Q: What does DD-RSH-CAM with spin-orbit coupling give for MgZnS2 (Pna21)?
A: The computed band gap is 4.90 eV.

Q: What does DFT (r2SCAN) give for kesterite-type Cu2ZnSnS4?
A: The lattice thermal conductivity along a at 300 K by the Boltzmann equation in r2SCAN is 9.29 W/(m K), the lattice thermal conductivity along b at 300 K by the Boltzmann equation in r2SCAN is 9.29 W/(m K), the lattice thermal conductivity along c at 300 K by the Boltzmann equation in r2SCAN is 9.56 W/(m K), the free path beyond which half of the heat is carried at 300 K by the Boltzmann equation in r2SCAN is 204.2 nm, the mean lattice thermal conductivity with one isotope of each element at 300 K by the Boltzmann equation in r2SCAN is 9.48 W/(m K) and the share of the heat-carrying phonons' scattering that is by four-phonon collisions at 300 K by the Boltzmann equation in r2SCAN is 18.0 %.
Experiment gives Cu2ZnSnS4 (I-4) a thermal conductivity of 4.72 W/(m K) (300 K).

Task: estimate the r²SCAN+DMFT at 600 K with J = 0.6 eV and a fixed double counting, paramagnetic, with an assumed rate for phonons result for Fe9Co7 (Pm-3m) (j: 0.6, double counting: fixed, bands: r2scan, kelvin: 600).
Answer: paramagnet's resistivity at 600 K by DMFT 47 μΩ cm and paramagnet's Seebeck coefficient at 600 K by DMFT -2.8 μV/K

Task: estimate the Boltzmann equation in r²SCAN+rVV10 result for orthorhombic MgSiN2 (Pna21).
Answer: share of the lattice thermal conductivity that is tunnelling between modes at 300 K by the Boltzmann equation in r2SCAN 0.52 %, ratio of the best direction's lattice thermal conductivity to the worst's at 300 K by the Boltzmann equation in r2SCAN 1.15, lattice thermal conductivity in its worst direction at 300 K by the Boltzmann equation in r2SCAN 54.43 W/(m K), mean width of the phonons, as a share of their frequency, at 300 K by the Boltzmann equation in r2SCAN 0.40 % and mean lattice thermal conductivity at 300 K by the Boltzmann equation in r2SCAN 59.59 W/(m K)
In the lab, it shows a thermal conductivity of 23 W/(m K) (polycrystal, 300 K).